First-principles data

At the DFT-r2SCAN level, Li3Pr2Mg5Bi6 (space group R3m) shows a volume per atom of 28.2 Å^3/atom.
According to DFT-r2SCAN, BaMnO₃ (space group R3̄m) has a volume per atom of 12.6 Å^3/atom. In experiments on BaMnO3 (P63/mmc), the volume is 13.03 Å³/atom (diffraction).
According to HSEsol, K₃Cu₃P₂ (space group R3̄m) has a volume per atom of 22.9 Å^3/atom. In experiments on K3Cu3P2 (R-3m), the volume is 23.53 Å³/atom (diffraction).
At the r2SCANh level, ScAlN2 (space group R-3m) shows a volume per atom of 9.8 Å^3/atom.